Calculations on tetragonal tungstia in #129 with PET-MAD-S 1.6 (machine-learned potential) yield a volume of 13.9 Å^3/atom. As measured, WO3 (P4/nmm) has a volume of 13.83 Å³/atom (diffraction). With GFN1-xTB (tight binding), we obtain for monoclinic TlTi5S8 in #12 (+2.4% (001) biaxial strain) a volume of 18.1 Å^3/atom. With r²SCAN, we obtain for monoclinic Ag5In4Sn in #8 a volume of 21.6 Å^3/atom. With rev-vdW-DF2, we obtain for trigonal GeGa2Sb2Te7 in #156 a volume of 29.3 Å^3/atom.